First-principles data

| compound | space group | system | method | remark | result | measured |
|---|---|---|---|---|---|---|
| tetragonal BaTiO3 | P4mm | - | DFT-PBEsol | without LO-TO splitting | highest Γ-point phonon frequency 515 1/cm | highest zone-centre phonon = 519 cm⁻¹ (polycrystal, Raman) |
| half-Heusler TiPtGe | F-43m | under biaxial strain of +1% in the (111) plane | PET-MAD-S 1.6 (machine-learned potential) | - | lowest Γ-point phonon frequency excluding acoustic modes (imaginary reported as negative) 201.3 1/cm | - |
| ordered Ge0.5Si0.5C | P3m1 | P3m1-ordered, unlike-pair fraction 12% | PET-MAD-S 1.6 (machine-learned potential) | - | atomic volume 11.1 Å³/atom | - |
| ScBN2 | P3m1 | - | PET-OMAD-S (machine-learned potential) | - | lowest Γ-point phonon frequency excluding acoustic modes (imaginary reported as negative) 105.8 1/cm | - |
| AlH3 | R-3c | -2% uniaxial strain along [0001] | DFT (LDA) | - | atomic volume 7.7 Å³/atom | unstrained AlH3 (Pnnm): volume = 9.52 Å³/atom (293 K, diffraction) |
| Ag3Cu3In2 | Pm | - | PET-OMAD-S (machine-learned potential) | - | atomic volume 15.7 Å³/atom | - |
| TiO2 | P3221 | [1-100] axis strained uniaxially by +1.6% | GFN1-xTB (tight binding) | - | atomic volume 17.1 Å³/atom | unstrained TiO2 (P42/mnm): volume = 10.41 Å³/atom (diffraction) |
| perovskite TlMnF3 | - | - | DFT (r2SCAN) | not the ground state | atomic volume 15.2 Å³/atom | - |
| GaFe3O6 | R3 | - | revPBE | - | largest local magnetic moment (spin contribution) 3.678 Bohr magnetons | - |
| NiCoSi4 | R-3m | lattice fixed to that of RuCoSi4 | DFT-PBE | - | near-Fermi-level density of states (DOS, window half-width ≈ 0.2 eV) 0.247 states/eV per atom | - |
| Si2VMo2N5 | R3m | - | DFT (r2SCAN) | doubtful: it includes the strain energy of another functional's geometry | formation energy from the elements -0.53 eV per atom | - |
| Pb3Si5C4 | P3m1 | - | PET-OMat-S (machine-learned potential) | without LO-TO splitting | highest Γ-point phonon frequency 848 1/cm | - |
| Pb2CoZnSe4 | P4/mmm | - | revTPSS | doubtful | net magnetization 0.18 Bohr magnetons per atom | - |
| TaNbN2 | P-6 | - | PET-OMat-S (machine-learned potential) | - | elastic stiffness coefficient c44 182.8 GPa | - |
| Al2Ga4P3As3 | P1 | - | HSEsol | - | calculated VBM–CBM gap 2.00 eV | - |
| BiTaO4 | C2/c | - | PBE0@PBE | - | calculated lowest direct bandgap 5.188 eV | BiTaO4 (P-1): band gap = 2.77 eV (powder, UV-visible diffuse reflectance) |
| Hg2AsCl | R3m | - | DFT-PBEsol | - | a 4.445 Å; unit-cell parameter c 20.93 Å; volumetric mass density 7.117 g/cm^3; ⟨dNN⟩ 2.619 Å | - |
| Sn | Imma | -3% biaxial strain in the (001) plane | DFT-PBEsol | - | atomic volume 25.6 Å³/atom | unstrained Sn (I41/amd): volume = 27.05 Å³/atom (diffraction) |
| PbSi5C6 | P3m1 | - | DFT (r2SCAN) | - | calculated lowest direct bandgap 1.145 eV | - |
| SrZrRu2Si2 | P4mm | - | MACE-MPA-0 (machine-learned potential) | - | B0 93 GPa | - |
| MoReS2Se2 | P-6m2 | [11-20] axis strained uniaxially by +0.75% | PBE+D3(BJ) | - | near-Fermi-level density of states (DOS, window half-width ≈ 0.2 eV) 0.403 states/eV per atom; strain energy 0.509 meV/atom; uniaxial stress (tension positive) 1.243 GPa | - |
| hcp Cu | P63/mmc | - | DFT-PBE | - | a 2.558 Å; unit-cell parameter c 4.237 Å; volumetric mass density 8.790 g/cm^3; ⟨dNN⟩ 2.558 Å | Cu (Fm-3m): density = 8.933 g/cm³ (polycrystal, drawn wire) |
| InGaNAs | R3m | under 2 GPa pressure | MACE-MPA-0 (machine-learned potential) | - | atomic volume 19.0 Å³/atom | - |
| rutile VO2 | - | under biaxial strain of +1.6% in the (100) plane | SevenNet-0 (machine-learned potential) | - | atomic volume 10.4 Å³/atom | unstrained VO2 (P42/mnm): volume = 9.77 Å³/atom (diffraction) |